First-principles data

stannic sulfide [P63/mmc, #194] by optB88-vdW -> average volume per atom 23.0 Å³ per atom
ordered PdGe0.5Si0.5 [Pmn21, #31], uniaxially strained by +1.5% along [001] by r²SCAN -> density of states within about 0.2 eV of the Fermi energy 0.251 states/eV per atom
Rh3Ru2V3 [Pbam, #55] by PBE -> lattice constant a 5.351 Å, lattice parameter b 10.46 Å, unit-cell parameter c 3.947 Å
B1 yttrium(III) nitride, -0.8% biaxial strain parallel to (001) by SCAN -> calculated smallest direct gap 0.944 eV [observed: unstrained YN (Fm-3m): smallest direct gap = 1.45 eV (powder, optical absorption edge)]
NiAs-type manganese monoselenide [P63/mmc, #194], +1% biaxial strain parallel to (0001) by LDA -> largest on-site spin moment 3.927 μB, elastic strain energy 1.300 meV per atom, mean in-plane stress σ_∥ (positive = tensile) 1.199 GPa
ordered Zn0.5Hg0.5Se [P-6m2, #187] by PET-OMat-S (machine-learned potential) (remark: doubtful: it includes the strain energy of another functional's geometry) -> formation energy per atom -0.23 eV per atom
rutile titanium(IV) oxide, -2.4% biaxial strain parallel to (100) by PBE -> elastic strain energy 11.71 meV per atom, mean in-plane stress σ_∥ (positive = tensile) -7.286 GPa
FeLi5Ni4O10 [R-3m, #166] by r²SCAN -> largest on-site spin moment 4.100 μB
C2N3Nb3Zr2 [R3m, #160], at 3 gigapascals by CHGNet 0.3.0 (machine-learned potential) -> average volume per atom 11.6 Å³ per atom
CCdSSi [P3m1, #156] by PBEsol -> average volume per atom 15.4 Å³ per atom
ordered Ga0.75Al0.25As0.75Sb0.25 [Cm, #8] by PBEsol -> average volume per atom 24.4 Å³ per atom
AlSr5Zn4 [P4/mmm, #123] by SevenNet-l3i5 (machine-learned potential) -> bulk modulus 24 GPa
3R-moly disulfide by PBE+D3(BJ) -> average volume per atom 17.2 Å³ per atom [observed: volume = 17.68 Å³/atom (diffraction)]
Cr3O6Ti [R3, #146] by PBEsol -> average volume per atom 9.5 Å³ per atom
AlInO3 [P63/mmc, #194], +0.75% biaxial strain parallel to (0001) by HSE06@PBE -> calculated smallest direct gap 4.282 eV
MoReSe4, sheet by r²SCAN -> calculated bandgap energy 0.00 eV
AsBr8Ta [P2/m, #10], lattice fixed to that of SbTaBr8 by PBE+D3(BJ) (remark: without LO-TO splitting) -> highest-frequency Γ mode without LO–TO splitting 246 cm^-1
As2GaLi3Mo2O14 [P-1, #2] by r²SCAN -> formation energy per atom -2.00 eV per atom
Ge3Si5C4 [Pm], +0.8% biaxial strain in the (100) plane by r²SCAN -> average volume per atom 13.7 Å³ per atom
In5ScN6 [Cm] by PBEsol (remark: doubtful: it includes the strain energy of another functional's geometry) -> formation energy per atom -0.28 eV per atom
Ba2LaS6Ta [Fm-3m, #225], at 4 gigapascals by MACE-MPA-0 (machine-learned potential) -> polycrystalline shear modulus in the Voigt-Reuss-Hill approximation 22.22 GPa, Hill-averaged Young's modulus 60.99 GPa, elastic tensor component C11 158.8 GPa, elastic tensor component C12 40.28 GPa, elastic tensor component C44 9.87 GPa
Hf2Zr2CN3 [R-3m], +1.5% biaxial strain in the (0001) plane by PBE -> lattice constant a 3.300 Å, unit-cell parameter c 31.54 Å, density 9.941 g/cm³, nearest-neighbor distance averaged over all atoms 2.287 Å, shortest C–neighbor distance in the first coordination shell 2.310 Å, maximum first-shell C–neighbour separation r_max 2.310 Å
Ir3Mn [Cmcm, #63], +2% biaxial strain parallel to (001) by PET-OMat-S (machine-learned potential) -> elastic strain energy 10.32 meV per atom, mean in-plane stress σ_∥ (positive = tensile) 6.132 GPa
β-silver bismuth diselenide, +0.8% biaxial strain parallel to (10-10) by PET-OMat-S (machine-learned potential) -> elastic strain energy 0.701 meV per atom, mean in-plane stress σ_∥ (positive = tensile) 0.558 GPa